DFT results

tetragonal CsNa2SbSe4 (I-42m, No. 121), +1.6% strain along [100], no Poisson relaxation by mBEEF → electron effective mass 1.14 m_e
monoclinic W2TiS5Te (Cm, No. 8) by r2SCAN+rVV10 (remark: doubtful) → electron effective mass 1.87 m_e
rhombohedral Be2Zn3Te5 (R3m, No. 160) by DFT-r2SCAN → electron effective mass 0.41 m_e
Nb3TeI7 (P3m1), +0.8% uniaxial strain along [11-20] by r2SCAN+D3(BJ) → electron effective mass 0.93 m_e
monoclinic C6H3Cl2NO2 (P21/m, No. 11), at a pressure of 6 GPa by AM05 → electron effective mass 1.80 m_e
Cd6Zn2Se5Te3 (P3m1) by DFT-r2SCAN → electron effective mass 0.10 m_e
monoclinic LaMoN3 (P21/m, No. 11), (001)-plane biaxial strain: -2% by DFT-r2SCAN → electron effective mass 0.83 m_e
Ar (Fm-3m), at 4.5 GPa by r2SCAN+D3(BJ) → electron effective mass 0.47 m_e [experiment: Ar (solid, Fm-3m) at ambient pressure: electron mass = 0.45 m_e (from Wannier series of methyl iodide impurity, impurity absorption spectra)]
tetragonal ordered Al2Sn0.5Ge0.5Te (I-4, No. 82), +2.4% strain along [110], no Poisson relaxation by DFT-HSE06 → electron effective mass 0.18 m_e
monoclinic LiNb3O8 (P21/c, No. 14) by DFT-HSE06 (remark: doubtful) → electron effective mass 2.29 m_e
Li7NbO6 (R3), +1% biaxial strain in the (11-20) plane by DFT-r2SCAN (remark: doubtful) → electron effective mass 2.86 m_e
tetragonal Ag2Bi2ZrO4Se2 (I4/mmm, No. 139) by mBJ → electron effective mass 0.30 m_e
rhombohedral NaBiCl6 (R-3m, No. 166) by DFT-r2SCAN → electron effective mass 0.53 m_e
hexagonal CaPdO3 (P63/mmc, No. 194), at a pressure of 8 GPa by DFT-PBEsol → electron effective mass 0.79 m_e
orthorhombic Rb2CaMgSb2 (Ima2, No. 46) by DFT-r2SCAN → electron effective mass 0.22 m_e
orthorhombic Ba2ZnO3 (Immm, No. 71), uniaxial strain ε = -1% along [100] by DFT-PBEsol → electron effective mass 0.57 m_e
rhombohedral CGa4Cl6O (R3m, No. 160) by r2SCAN+rVV10 → electron effective mass 1.30 m_e
wurtzite ZnSe (P63mc, No. 186), -2.25% strain along [1-100], no Poisson relaxation by GLLB-SC → electron effective mass 0.12 m_e [experiment: unstrained ZnSe (F-43m): electron mass = 0.13 m_e]
tetragonal AgLiCdSiSe4 (I-4, No. 82) by DFT-PBEsol → electron effective mass 0.16 m_e
HfO2, two-dimensional crystal by optB88-vdW → electron effective mass 1.61 m_e
triclinic C16H12N8S2 (P-1, No. 2) by rVV10 (remark: doubtful) → electron effective mass 5.38 m_e
cubic Rb2PdH6 (Fm-3m, No. 225), (001)-plane biaxial strain: -1% by DFT-HSE06 (remark: doubtful) → electron effective mass 0.68 m_e
rhombohedral LaY3Hf4O14 (R-3m, No. 166), (0001)-plane biaxial strain: -0.5% by DFT-r2SCAN → electron effective mass 0.68 m_e
karrooite (MgTi2O5) (Cmcm, No. 63), (010)-plane biaxial strain: -0.8% by DFT-PBEsol (remark: doubtful) → electron effective mass 1.84 m_e